Cu3Sc2AlO6 (C2/m)
functional: LDA
V/N: 11 Å3/atom

PdNiIn3 (P3m1), +1.5% uniaxial strain along [0001]
functional: PBE
V/N: 20 Å3/atom

TiTaWVC2 (Pm), +1.5% uniaxial strain along [100]
functional: r2SCAN
V/N: 13 Å3/atom

SiC (I-4m2)
functional: PBE+D3(BJ)-ATM
V/N: 11 Å3/atom
lab value: SiC (R3m): volume 10.35 Å³/atom (diffraction)

IrNiGeSi (Pmc2$_{1}$)
functional: PBEsol
V/N: 14 Å3/atom

β-BaCu$_{2}$S$_{2}$, uniaxially strained by -2% along [100]
functional: PBE+D3
V/N: 19 Å3/atom
lab value: unstrained BaCu2S2 (Pnma): volume 19.51 Å³/atom (diffraction)

SbBN$_{2}$ (Cm), 12 GPa
functional: rev-vdW-DF2
V/N: 10 Å3/atom

HfZrCu$_{2}$Si$_{4}$ (P4mm), +2% equibiaxial strain in (001)
functional: PBE
V/N: 16 Å3/atom

MgGeN$_{2}$ (R-3m)
functional: PBE
V/N: 10 Å3/atom

Sc$_{2}$O$_{3}$ (R-3c)
functional: MACE-MPA-0 (machine-learned potential)
V/N: 12 Å3/atom
lab value: Sc2O3 (Ia-3): volume 11.89 Å³/atom (296 K, diffraction)

Eu$_{2}$MgO$_{3}$ (Immm), -2.4% equibiaxial strain in (010)
functional: PBEsol
V/N: 13 Å3/atom

Zn$_{7}$Se$_{2}$Te$_{5}$ (R3m), -1.6% equibiaxial strain in (0001)
functional: PET-OMat-S (machine-learned potential)
V/N: 27 Å3/atom

hexagonal diamond Sn (P6$_{3}$/mmc)
functional: PBE
V/N: 37 Å3/atom
lab value: Sn (I41/amd): volume 27.05 Å³/atom (diffraction)

HfTi3V2N6 (Pmm2)
functional: MACE-MPA-0 (machine-learned potential)
V/N: 10 Å3/atom

ZrNbCN (P4/mmm), uniaxially strained by -0.5% along [001]
functional: r2SCAN
V/N: 12 Å3/atom

wurtzite GaAs
functional: PET-OMat-S+D3(BJ) (machine-learned potential)
V/N: 23 Å3/atom
lab value: GaAs (F-43m): volume 22.59 Å³/atom (diffraction)

Mn$_{3}$IrAl$_{3}$Sn (P-6m2), -2.4% equibiaxial strain in (0001)
functional: PBE
V/N: 14 Å3/atom

rutile-type CaBr$_{2}$, uniaxially strained by +2% along [110]
functional: PBEsol
V/N: 33 Å3/atom
lab value: unstrained CaBr2 (Pnnm): volume 32.74 Å³/atom (diffraction)

CsCaHfNbO6 (F-43m)
functional: MACE-MPA-0 (machine-learned potential)
V/N: 14 Å3/atom

anatase TiO$_{2}$ (I4$_{1}$/amd), -0.75% equibiaxial strain in (001)
functional: PBEsol
V/N: 11 Å3/atom
lab value: unstrained TiO2 (I41/amd): volume 12.01 Å³/atom (diffraction)

Hf$_{4}$Co$_{7}$Ge$_{6}$ (Im-3m)
functional: PET-OMAD-S (machine-learned potential)
V/N: 14 Å3/atom

IrMoO$_{4}$ (Cmmm), 20 GPa
functional: PET-OMat-S (machine-learned potential)
remark: not the ground state
V/N: 11 Å3/atom

BeCd$_{2}$HgSe$_{4}$ (Pmm2)
functional: MACE-MPA-0+D3(BJ) (machine-learned potential)
V/N: 25 Å3/atom

WMo3S8 (Imm2), +2.4% biaxial strain in the (010) plane
functional: PBE+D3(BJ)
V/N: 18 Å3/atom

WTeO6 (P4/mmm), at 10 GPa
functional: r2SCAN
V/N: 13 Å3/atom

ordered Mg$_{0.5}$Hg$_{0.5}$S (R3m)
functional: r2SCAN
V/N: 24 Å3/atom

TiGa$_{2}$AlP$_{4}$ (Pm)
functional: PET-OMat-S (machine-learned potential)
V/N: 21 Å3/atom

CaMg2Sb2 (P-3m1)
functional: RPBE
V/N: 30 Å3/atom
lab value: volume 28.51 Å³/atom (diffraction)

Gd2Co15Ga2 (R-3m)
functional: PBE+U
V/N: 13 Å3/atom

Cd$_{2}$HgS$_{2}$Se (P3m1), +0.8% equibiaxial strain in (0001)
functional: PBE+D3(BJ)
V/N: 27 Å3/atom

Sr$_{2}$ZrTiO$_{6}$ (Pmm2), 2 GPa
functional: rigid-ion Morse (force field)
remark: doubtful
V/N: 13 Å3/atom

ZrWN$_{2}$ (R-3m), 10 GPa
functional: r2SCAN
V/N: 11 Å3/atom